Computed values

## tetragonal BrClTi (No. 129)
HSE06 hybrid DFT results
maximum spin magnetic moment on a single atom: 1.686 μB

## hexagonal niobium(IV) selenide (NbSe2) (No. 194), sheet, 1 ML
r2SCAN meta-GGA results
work function: 5.66 eV
lab value: NbSe2 (P63/mmc): work function = 5.9 eV